Crystal & Space group & System & Theory & Result & expt. \\
\hline
PbZnSSe & P3m1 & +1.5% axial strain along [1-100] at fixed cross-section & MACE-MPA-0+D3(BJ) (machine-learned potential) & energy relative to the unstrained cell 0.875 meV/atom; uniaxial stress, positive in tension 0.731 GPa & - \\
ZrTiO4 & P21212 & - & GGA-PBE & calculated smallest direct gap 2.664 eV & ZrTiO4 (alloy, Pbcn): band gap 3.65 eV (diffuse reflectance at room temperature) \\
6H-SiC & P63mc & +1.5% biaxial strain in the (0001) plane, other dimensions held & SevenNet-l3i5 (machine-learned potential) & energy relative to the unstrained cell 7.611 meV/atom; mean in-plane stress, positive in tension 7.541 GPa & - \\
TiNbCSi & R3m & using the HfNbCSi cell parameters & r²SCAN & density of states within about 0.2 eV of the Fermi level 0.761 states/eV per atom; mean Fermi velocity 3.306 10⁵ m/s & - \\